First-principles data

Formula	Symmetry	Case	measured	Theory	Remark	Maximum zone-center phonon frequency (no LO-TO splitting) [cm-1]
LiAgF2	I-42d	-	-	GGA-PBE	without LO-TO splitting	455
1T-HfSe₂	P3̄m1, trigonal	-1% biaxial strain in the (0001) plane	-	LDA	without LO-TO splitting	224
F₃Sb	Fm3̄m, cubic	-	-	LDA	without LO-TO splitting	373
wurtzite GaN	P6₃mc, hexagonal	-1.5% biaxial strain in the (11-20) plane	unstrained GaN (P63mc): highest zone-centre phonon = 692 cm⁻¹ (300 K, inelastic x-ray scattering)	PBE+D3	without LO-TO splitting	693
CrF₇K₃	P4/mbm, tetragonal	-	-	SevenNet-l3i5 (machine-learned potential)	without LO-TO splitting	562
AlB2-type B₂Zr	P6/mmm, hexagonal	+3.6% uniaxial strain along [11-20]	-	r²SCAN	without LO-TO splitting	766
rock-salt CsCl	Fm-3m	-	CsCl (Pm-3m): highest zone-centre phonon = 101 cm⁻¹ (film, far-infrared transmission)	GGA-PBEsol	without LO-TO splitting	98
As₃HgKO₆	R3, rhombohedral	-	-	MACE-MPA-0 (machine-learned potential)	without LO-TO splitting	764
Cd2SeTe	P-4m2	-	-	GGA-PBE	without LO-TO splitting	155
Ge₁₅Pb	P3m1, trigonal	-	-	PET-OMat-S (machine-learned potential)	without LO-TO splitting	270
zircon-type HfO₄Si	-	+3.38% shear strain between [100] and [001]	unstrained HfO4Si (I41/amd): highest zone-centre phonon = 1018 cm⁻¹ (Raman spectroscopy)	PET-OMat-S (machine-learned potential)	without LO-TO splitting	994
Mg3SeTe2	Imm2	+2.25% biaxial strain in the (010) plane	-	r²SCAN	without LO-TO splitting	277
SeTeW	P6₃mc, hexagonal	-1.5% biaxial strain in the (0001) plane	-	PBE+D3(BJ)	without LO-TO splitting	283
L12 Pt₃Sn	Pm3̄m, cubic	at 7.5 GPa	-	MACE-MPA-0 (machine-learned potential)	without LO-TO splitting	180
Sn4Se3S	Pm-3m	on the lattice of Pb4Se3S	-	GGA-PBE	without LO-TO splitting	89
SrCuP	P63/mmc	-	-	GGA-PBEsol	without LO-TO splitting	275
Hg₅S₃Te₂	R3m, rhombohedral	-	-	GGA-PBE	without LO-TO splitting	249
ZB InP	-	-	highest zone-centre phonon = 304 cm⁻¹ (at room temperature, by Raman scattering, on a single crystal)	PBE+D3(BJ)	without LO-TO splitting	296
FLiNSb	R3m, rhombohedral	-	-	PBE+D3(BJ)	without LO-TO splitting	544
cubic Na₃SbSe₄	I4̄3m, cubic	+2.4% biaxial strain in the (001) plane	-	GGA-PBE	without LO-TO splitting	241
Hf₂O₈SiW	R3m, rhombohedral	-	-	PET-OMat-S (machine-learned potential)	without LO-TO splitting	1096
SiGe	P3m1	at 3 GPa	Si0.5Ge0.5 (diamond-type random alloy, Fd-3m): highest zone-centre phonon = 490 cm⁻¹ (film, 300 K, Raman scattering)	Tersoff (force field)	without LO-TO splitting	537
LiF	Fm-3m	+0.8% uniaxial strain along [001]	unstrained LiF (Fm-3m): highest zone-centre phonon = 305.2 cm⁻¹	GGA-PBEsol	without LO-TO splitting	312
PdTe₂	P3̄m1, trigonal	+1% biaxial strain in the (0001) plane	-	GGA-PBE	without LO-TO splitting	170
CCdSSi	P3m1, trigonal	-1% uniaxial strain along [0001]	-	GGA-PBEsol	without LO-TO splitting	645
InAu2N	P4/mmm	-	-	RPBE	without LO-TO splitting	392
Ag₇InS₄	C2/m, monoclinic	-	-	GGA-PBEsol	without LO-TO splitting	378
MoSi2-type Au2Al	I4/mmm	-	-	EAM (force field)	without LO-TO splitting	225
SSeSn	-	2D sheet, -0.8% biaxial strain in its plane	-	GGA-PBE	without LO-TO splitting	316
GaIn₃PSb₃	Pmm2, orthorhombic	+1.5% biaxial strain in the (001) plane	-	MACE-MPA-0 (machine-learned potential)	without LO-TO splitting	274
HfO2	Pca21	+2.4% uniaxial strain along [100]	unstrained HfO2 (P21/c): highest zone-centre phonon = 773 cm⁻¹ (Raman scattering)	GGA-PBEsol	without LO-TO splitting	722
GeO₈Si₃	C2/m, monoclinic	-2.4% biaxial strain in the (001) plane	-	SevenNet-0 (machine-learned potential)	without LO-TO splitting	938